Ca-doped polar orthorhombic Hf0.5Zr0.5O2 (Pca2₁) with Ca on 6.25% of cation sites and charge-compensating vacancies on 3.12% of O sites, (111) film, biaxial strain ε = +2%, one quasi-random cation arrangement in a Hf15Zr15Ca2O62 cell by DFT (LDA) (remark: not checked against measurements) -> cell length a 5.225 Å, unit-cell parameter b 5.046 Å, unit-cell dimension along the c axis 5.085 Å
polar ZrO2 (Pca2_1, No. 29) with 12.5% Y occupancy of the cation positions, the dopants grouped on adjoining sites and 3.12% of the O positions left empty to compensate, Zr28Y4O62 supercell, zero stress by DFT-PBEsol (remark: the polar phase is strongly distorted) -> cell length a 5.242 Å, unit-cell parameter b 5.096 Å, unit-cell dimension along the c axis 5.125 Å
Al0.75Sc0.25N, layered hexagonal, buckling suppressed by constraint, Ga dopant on 8.33% of cation sites, epitaxially strained to the (0001) plane of the wurtzite phase at -2% biaxial strain, single Al32Sc12Ga4N48 SQS by r2SCAN+rVV10 (remark: not checked against measurements) -> cell length a 3.159 Å, unit-cell dimension along the c axis 4.628 Å
Eu-doped polar orthorhombic Hf0.5Zr0.5O2 (Pca2₁) with Eu on 6.25% of cation sites and charge-compensating vacancies on 1.56% of O sites, no applied stress, one SQS realization with cell contents Hf15Zr15Eu2O63 by DFT (LDA) (remark: not checked against measurements) -> cell length a 5.215 Å, unit-cell parameter b 5.016 Å, unit-cell dimension along the c axis 5.046 Å
wurtzite-type GaN with beryllium substituted on 4.17% and titanium on 4.17% of the cation sites, no applied stress, one SQS realization with cell contents Ga44Be2Ti2N48 by DFT-HSE06 (remark: not checked against measurements) -> cell length a 3.176 Å, unit-cell dimension along the c axis 5.152 Å
wurtzite-type Al0.75Sc0.25N with zinc substituted on 8.33% and silicon on 8.33% of the cation sites, no applied stress, one SQS realization with cell contents Al28Sc12Si4Zn4N48 by DFT-HSE06 (remark: not checked against measurements) -> cell length a 3.220 Å, unit-cell dimension along the c axis 5.005 Å
zinc blende AlN with Er on 41.7% of the cation sites, stress-free, one quasi-random Al28Er20N48 cell by DFT (LDA) (remark: not checked against measurements) -> cell length a 4.661 Å
wurtzite-type AlN with magnesium substituted on 12.5% and tin on 12.5% of the cation sites, no applied stress, one SQS realization with cell contents Al36Mg6Sn6N48 by DFT-PBEsol (remark: not checked against measurements) -> cell length a 3.193 Å, unit-cell dimension along the c axis 5.097 Å
anatase TiO2 with 1 Y for Ti and 1 Ta for Ti in 16 formula units, lowest arrangement found, stress-free, space group P1, the ideal anatase cell's axes a ≤ b by DFT (LDA) (remark: not checked against measurements) -> a-axis length 3.769 Å, b lattice parameter 3.773 Å, length of lattice vector c 9.656 Å, formula-unit volume 34.33 Å3, maximum lattice angle deviation from 90° 0.4 °
gadolinium-doped wurtzite AlN (8.33% of cation sites), (0001) film, biaxial strain ε = -1%, one quasi-random cation arrangement in an Al44Gd4N48 cell by DFT-r2SCAN (remark: not checked against measurements) -> cell length a 3.141 Å, unit-cell dimension along the c axis 5.076 Å
wurtzite Al0.67Sc0.33N with 12.5% Mg on the cation sublattice compensated by V_N on 4.17% of N sites, no applied stress, one SQS realization with cell contents Al26Sc16Mg6N46 by DFT-PBEsol (remark: not checked against measurements) -> cell length a 3.343 Å, unit-cell dimension along the c axis 4.854 Å
AlN, layered hexagonal, buckling suppressed by constraint, In dopant on 16.7% of cation sites, epitaxially strained to the (0001) plane of the wurtzite phase at 0% biaxial strain, single Al40In8N48 SQS by r2SCAN+rVV10 (remark: not checked against measurements) -> cell length a 3.172 Å, unit-cell dimension along the c axis 4.659 Å
Lu-doped polar orthorhombic Hf0.5Zr0.5O2 (Pca2₁) with Lu on 6.25% of cation sites and charge-compensating vacancies on 1.56% of O sites, (111) film, biaxial strain ε = +2%, one quasi-random cation arrangement in a Hf15Zr15Lu2O63 cell by DFT-r2SCAN (remark: not checked against measurements) -> cell length a 5.314 Å, unit-cell parameter b 5.104 Å, unit-cell dimension along the c axis 5.135 Å
sphalerite-type Ga0.75Sc0.25N with Lu occupying 8.33% of the cation sublattice, no applied stress, one SQS realization with cell contents Ga32Sc12Lu4N48 by r2SCAN+rVV10 (remark: not checked against measurements) -> cell length a 4.633 Å
layered hexagonal (held flat) AlN with Ga on 16.7% of the cation sites, stress-free, one quasi-random Al40Ga8N48 cell by DFT (LDA) -> cell length a 3.278 Å, unit-cell dimension along the c axis 4.189 Å
GaN, layered hexagonal, buckling suppressed by constraint, Sc dopant on 16.7% of cation sites, epitaxially strained to the (0001) plane of the wurtzite phase at +1% biaxial strain, single Ga40Sc8N48 SQS by DFT (LDA) (remark: not checked against measurements) -> cell length a 3.240 Å, unit-cell dimension along the c axis 4.801 Å
wurtzite-type Al0.75Sc0.25N with calcium substituted on 2.08% and silicon on 2.08% of the cation sites, no applied stress, one SQS realization with cell contents Al34Sc12SiCaN48 by DFT-PBEsol (remark: not checked against measurements) -> cell length a 3.232 Å, unit-cell dimension along the c axis 5.013 Å
wurtzite-type AlN with strontium substituted on 4.17% and germanium on 4.17% of the cation sites, no applied stress, one SQS realization with cell contents Al44Sr2Ge2N48 by DFT-HSE06 (remark: not checked against measurements) -> cell length a 3.139 Å, unit-cell dimension along the c axis 5.025 Å
layered hexagonal (held flat) AlN with B on 16.7% of the cation sites, clamped to the wurtzite phase's (0001) plane at 0% biaxial strain, one quasi-random Al40B8N48 cell by DFT-r2SCAN (remark: not checked against measurements) -> cell length a 3.022 Å, unit-cell dimension along the c axis 4.832 Å
B19 IrMo (Pmma) by DFT-r2SCAN -> cell length a 4.4313 Å, b-axis lattice constant 2.7594 Å, length of lattice vector c 4.8199 Å [experiment: a = 4.429, b = 2.752, c = 4.804 Å (polycrystal, X-ray powder diffraction, on the paper's own axes)]
ZnO:Mg (layered hexagonal, planarity enforced, 25% of all cation sites, alternate (0001) planes doped), Zn36Mg12O48 supercell, zero stress by DFT-PBEsol (remark: not checked against measurements) -> cell length a 3.442 Å, unit-cell dimension along the c axis 4.374 Å
TiO2 (anatase, 8 f.u.) with Y on 1 of the Ti sites and 1 Li in interstitial positions, lowest in energy of the arrangements tried, cell shape and volume relaxed, space group P1, parent anatase cell axes with a ≤ b by r2SCAN+rVV10 (remark: not checked against measurements; functionals give different space groups) -> a-axis length 3.791 Å, b lattice parameter 3.873 Å, length of lattice vector c 9.968 Å, formula-unit volume 36.59 Å3, maximum lattice angle deviation from 90° 0.3 °
Ruddlesden-Popper Ba3Ti2O7, (001) film at 0% biaxial strain, space group Fmm2, the ideal Ruddlesden-Popper cell's axes a ≤ b by r2SCAN+rVV10 (remark: not checked against measurements) -> a-axis length 4.010 Å, b lattice parameter 4.010 Å, length of lattice vector c 21.197 Å, formula-unit volume 170.44 Å3, average M–X–M angle between connected octahedra 175.1 °
Si2W (I4/mmm), C11b phase, constant hydrostatic P = 8 GPa by DFT-r2SCAN -> cell length a 3.174 Å, length of lattice vector c 7.731 Å [experiment: Si2W (MoSi2 type, I4/mmm) at ambient pressure: a = 3.218, c = 7.896 Å]
Ti5Si3 (P63/mcm) by DFT-r2SCAN -> cell length a 7.4441 Å, length of lattice vector c 5.1117 Å [experiment: a = 7.444 Å (hexagonal)]
o-ZrO2 (Pca2₁, polar), film orientation (011), biaxial strain ε = +1% by DFT-PBEsol (remark: not checked against measurements) -> cell length a 5.309 Å, unit-cell parameter b 5.051 Å, unit-cell dimension along the c axis 5.078 Å
ferroelectric Pca21-phase Hf0.5Zr0.5O2 with uncompensated V_O (6.25% of O sites), no applied stress, one SQS realization with cell contents Hf16Zr16O60 by DFT (LDA) (remark: not checked against measurements) -> cell length a 5.195 Å, unit-cell parameter b 5.000 Å, unit-cell dimension along the c axis 4.963 Å
Hf0.5Zr0.5O2 in the polar orthorhombic Pca2_1 structure with La replacing 6.25% and Ce replacing 3.12% of the cations, charge-balanced by vacancies on 1.56% of the O sites, no applied stress, one SQS realization with cell contents Zr15Hf14La2CeO63 by DFT-PBEsol (remark: not checked against measurements) -> cell length a 5.273 Å, unit-cell parameter b 5.073 Å, unit-cell dimension along the c axis 5.124 Å
Al-doped rutile TiO2 with 2 Al replacing Ti and 1 O vacancy per 16 formula units, lowest-energy configuration found, (101) film coherently strained to MoO2, space group P1, ideal rutile axes by DFT (LDA) (remark: not checked against measurements; the rutile cell can't hold a distortion that may lower it; for one orientation of the dopants) -> a-axis length 4.583 Å, b lattice parameter 4.814 Å, length of lattice vector c 2.881 Å, formula-unit volume 31.72 Å3, maximum lattice angle deviation from 90° 3.2 °
BSn3Zr5 (P63/mcm) by DFT-r2SCAN -> cell length a 8.553 Å, length of lattice vector c 5.828 Å
Gd-doped polar orthorhombic ZrO2 (Pca2₁) with Gd on 6.25% of cation sites and charge-compensating vacancies on 1.56% of O sites, (001) film, biaxial strain ε = +1%, one quasi-random cation arrangement in a Zr30Gd2O63 cell by DFT-PBEsol (remark: not checked against measurements) -> cell length a 5.315 Å, unit-cell parameter b 5.128 Å, unit-cell dimension along the c axis 5.079 Å
wurtzite Al0.75Sc0.25N in which Ca replaces 2.08% of the cations and O replaces 2.08% of the anions, no applied stress, one SQS realization with cell contents Al35Sc12CaN47O by r2SCAN+rVV10 (remark: not checked against measurements) -> cell length a 3.231 Å, unit-cell dimension along the c axis 5.012 Å